First-principles data

Q: What does DFT (PBEsol) give for CrFe3O6 (chromium iron oxide) (R3, rhombohedral) (remark: doubtful: the gap is so narrow that the bands may be inverted)?
A: The m_e* is 2.73 m_0.

Task: estimate the DFT (PBE) result for Si2GeSn (P3m1, trigonal) ((0001) plane strained biaxially by -3%).
Answer: energy relative to the unstrained structure 22.27 meV atom⁻¹ and mean biaxial stress (tension positive) -4.957 GPa

Task: estimate the PBE+D3(BJ) result for RbMg2AsSe (I-4m2, tetragonal) ((001) plane strained biaxially by -1.5%).
Answer: volume 30.9 Å3/atom

Q: What does PET-OMat-S (machine-learned potential) give for the Rh-Au-Sn compound RhAuSn2 (P-3m1, trigonal) (remark: without LO-TO splitting)?
A: The maximum zone-center phonon frequency (no LO-TO splitting) is 191 1/cm.

Task: estimate the DFT (PBE) result for GaAlAsSb (Pmm2) (-3% biaxial strain in the (001) plane, other dimensions held).
Answer: energy relative to the unstrained structure 20.52 meV atom⁻¹ and mean biaxial stress (tension positive) -4.294 GPa

Q: What does LAK give for a 2D sheet of MoS2 (molybdenum sulfide)?
A: The valence band maximum below the vacuum level is 6.17 eV.

Task: estimate the DFT (PBEsol) result for SrCaRu2O6 (strontium calcium ruthenium oxide) (P4/mmm, tetragonal) (8 GPa).
Answer: unit-cell edge length a 3.841 angstrom, c-axis lattice parameter 7.677 angstrom, ρ 6.244 g/cc, nearest-neighbor distance averaged over all atoms 2.073 angstrom, shortest O–neighbor distance in the first coordination shell 1.906 angstrom and longest O bond length in the first coordination shell 1.932 angstrom

Task: estimate the DFT (PBE) result for the Y-Pt-Zn compound Y2PtZn (P4/mmm, tetragonal) ((001) plane strained biaxially by +0.5%).
Answer: electronic density of states near the Fermi level (within about 0.2 eV) 0.597 states/eV per atom, average v_F 4.676 10⁵ m/s, energy relative to the unstrained structure 0.365 meV atom⁻¹ and mean biaxial stress (tension positive) 0.726 GPa

Experiment gives unstrained MnO2 (rutile, P42/mnm) an ordered moment of 2.34 μB (for Mn, neutron scattering).
Task: estimate the hybrid DFT (HSE06) result for beta-MnO2 ((001) plane strained biaxially by -1%).
Answer: max. atomic spin moment m_s 2.511 μB

Q: What does DFT (r2SCAN) give for Sn2CSe6 (C222, orthorhombic) (4.5 GPa) (remark: doubtful: the gap is so narrow that the bands may be crossed or inverted)?
A: The calculated lowest direct bandgap is 0.023 eV.

Q: What does PBE+D3(BJ) give for the Li-Cd compound LiCd (Pm-3m, cubic)?
A: The electronic density of states near the Fermi level (within about 0.2 eV) is 0.310 states/eV per atom and the average v_F is 11.17 10⁵ m/s.

Q: What does DFT (PBEsol) give for HfSi2 (hafnium silicide) (Fm-3m, cubic)?
A: The formation energy is 0.20 eV per atom.

Task: estimate the DFT (r2SCAN) result for Zr3Ni3Sb4 (I-43d) (at 7.5 GPa).
Answer: lowest zone-center optical phonon frequency (negative if imaginary) 98.16 1/cm

Task: estimate the DFT (PBE) result for Sr2ScBiO6 (strontium scandium bismuth oxide) (P4/mmm, tetragonal).
Answer: unit-cell edge length a 4.189 angstrom, c-axis lattice parameter 8.356 angstrom, ρ 5.948 g/cc and nearest-neighbor distance averaged over all atoms 2.220 angstrom

Q: What does MACE-MPA-0+D3(BJ) (machine-learned potential) give for GeSiO4 (Cmmm, orthorhombic) (+1% [100] uniaxial strain)?
A: The volume is 8.8 Å3/atom.

Task: estimate the DFT (LDA) result for CuSnO2 (copper tin oxide) (P4mm, tetragonal) (-3% [100] uniaxial strain).
Answer: electronic density of states near the Fermi level (within about 0.2 eV) 0.345 states/eV per atom, average v_F 3.911 10⁵ m/s and uniaxial normal stress (compression negative) -4.260 GPa